Computed values

According to GGA-PBEsol, MgZnSi2N4 [Pc] (at 5 GPa) has a longest distance from N to its first shell of neighbours of 1.754 Å and a change in volume of -2.434 %.
At the GGA-PBE level, MgCd2S3 [P63mc] shows a theoretical smallest direct gap of 1.594 eV.
At the GGA-PBEsol level, platinum (pressure: 3 GPa) shows a volume of 14.9 Å³ per atom. Experiment gives Pt (Fm-3m) at ambient pressure a volume of 15.08 Å³/atom (diffraction).
At the DFT-LDA level, orthorhombic LiLaI4 [Pmc21] shows a formation energy of -1.71 eV per atom.